First-principles data

Compound, Symmetry, System, Functional, Remark, Result, experiment
HgZn3SeTeS2, Pmm2, -, r2SCAN, doubtful, harmonic mean of the directional hole effective masses 0.569 m_0, -
rock-salt zirconium(IV) carbide, -, -, PET-OMAD-S (machine-learned potential), -, polycrystalline shear modulus in the Voigt-Reuss-Hill approximation 141.1 GPa; Young's modulus (Voigt–Reuss–Hill average) 351.3 GPa; elastic stiffness coefficient c11 493.0 GPa; elastic stiffness coefficient c12 97.92 GPa; elastic stiffness coefficient c44 112.3 GPa; Poisson's ratio (Hill) 0.245, "shear modulus 172 GPa (single crystal, 298 K, carbon-deficient, C/Zr 0.89-0.94), Young's modulus 390 GPa (293 K), C11 472 GPa (rock salt, single crystal), C12 100 GPa (roughly, at room temperature, from phonon dispersion curves), C44 159.3 GPa (single crystal, 298 K, carbon-deficient, ZrC0.89 to ZrC0.94), Poisson's ratio 0.19 (cubic)"
BaSrAuAs, F-43m, -, PBEsol, doubtful, static dielectric constant 38.7, -
rhombohedral rubidium silver bromide (RbAgBr2), R-3m, -, TM, -, volume per atom 30.3 Å^3/atom, -
monoclinic CaAg2SiSe2S2, C2, -, HISS, -, longitudinal wave speed cL in a polycrystal 3.452 km/s; aggregate shear-wave velocity VS 1.619 km/s; Debye temperature from elastic constants 190.7 K, -
tetragonal Ti-Ta-W compound TiTa2W3, P4/mmm, -, r2SCAN+SOC, -, E_f -0.01 eV/atom, -
trigonal PbGeSi4, P3m1, -, PET-OMAD-S (machine-learned potential), -, "frequency of the lowest Γ-point optical mode (negative values denote imaginary frequencies) 39.07 cm^-1; isotropic average of the lattice thermal conductivity tensor at 300 K 16.34 W/m-K; phonon thermal conductivity κph in the plane normal to c at 300 K 20.40 W/m-K; κL,c(300 K) 8.235 W/m-K; Tr(κL)/3 at 300 K with zero isotopic mass variance 17.32 W/m-K", -
orthorhombic Ca-Ga-Al compound Ca2GaAl, Cmcm, -, r2SCAN, -, electron-phonon coupling parameter 0.496; electron mean free path λ (300 K) 5.256 nm, -
orthorhombic sodium palladium oxide (Na2Pd3O4), Immm, +1% [001] uniaxial strain, DD-RSH-CAM, -, calculated Eg^dir 2.893 eV, -
hexagonal Nb4VCN4, P-6m2, -, HSE06, -, calculated bandgap energy 0.00 eV, -
Zr2TiNb6, Fmmm, at 6 GPa, HSE06, -, density of states within about 0.2 eV of the Fermi energy 1.159 states/eV per atom, -
tetragonal In2Al2SbAs3, P-4m2, +1.5% axial strain along [001] at fixed cross-section, MACE-MPA-0 (machine-learned potential), -, E_strain 1.589 meV/atom; longitudinal stress in uniaxial tension (+) or compression (−) 1.228 GPa, -